DFT results

| compound | symmetry | case | functional | result | experiment |
|---|---|---|---|---|---|
| Nb2ReSe4Te2 | P3m1 | - | rev-vdW-DF2 | density of states within about 0.2 eV of the Fermi level 0.933 states/eV per atom | - |
| Sr4Zn3Ga | Pmm2 | - | DFT (r2SCAN) | formation energy -0.3 eV per atom | - |
| ordered In₀.₅Al₀.₅As | P3m1, no. 156 | - | DFT (PBEsol) | density 4.753 g/cm³; mean distance to the nearest neighbour 2.518 Å; lattice constant a 4.149 Å; lattice constant c 13.67 Å; mean distance from the As site to its 4 nearest neighbours 2.550 Å | - |
| CH₄N₂Se | P4̄2₁m, no. 113 | (001) biaxial strain, ε = +2% | MACE-MPA-0+D3(BJ) (machine-learned potential) | volume 14 Å³ per atom | - |
| C1 Cr3 Hf1 N3 | P4/mmm, no. 123 | - | DFT (r2SCAN) | density 8.073 g/cm³; mean distance to the nearest neighbour 2.148 Å; lattice constant a 4.295 Å; lattice constant c 4.332 Å; mean distance from the Cr site to its 6 nearest neighbours 2.154 Å | - |
| Ge4 Ni4 Y3 | Immm, no. 71 | - | DFT (LDA) | calculated band gap 0.0 eV | - |
| Al8 Ga4 La2 Pd1 Pt1 | I4/mmm, no. 139 | - | r2SCAN+rVV10 | formation energy -0.7 eV per atom | - |
| Cu1 Mn1 O2 | P1̄, no. 2 | - | PBEsol+SOC | largest spin moment on one atom 3.472 μB; largest orbital moment on one atom, in size 0.006 μB | ordered moment 3.03 μB (triclinic low-temperature crednerite (C-1 setting), for Mn, 4 K, neutron powder diffraction) |
| Bi₂Ir₂O₇ pyrochlore | - | (111) biaxial strain, ε = -0.75% | DFT (r2SCAN) | volume 13 Å³ per atom | - |
| ordered Mg₀.₅Zn₀.₃₇₅Cd₀.₁₂₅Se | C2, no. 5 | +1.5% uniaxial strain parallel to [001] | MACE-MPA-0 (machine-learned potential) | energy relative to the unstrained cell 0.926 meV/atom; uniaxial stress, positive in tension 0.753 GPa | - |
| Ag1 In2 Zn1 | R3̄m, no. 166 | (0001) biaxial strain, ε = -1.2% | DFT (r2SCAN) | lattice constant a 3.248 Å; lattice constant c 26.71 Å; density 8.225 g/cm³; mean distance to the nearest neighbour 2.901 Å; shortest distance from Ag to its first shell of neighbours 2.931 Å; longest distance from Ag to its first shell of neighbours 3.248 Å | - |
| ordered Zr₀.₅Ti₀.₅NiSi | P4̄m2, no. 115 | same cell size and shape as ZrTiPt₂Si₂ | DFT (PBEsol) | elastic Debye temperature 444.4 K | - |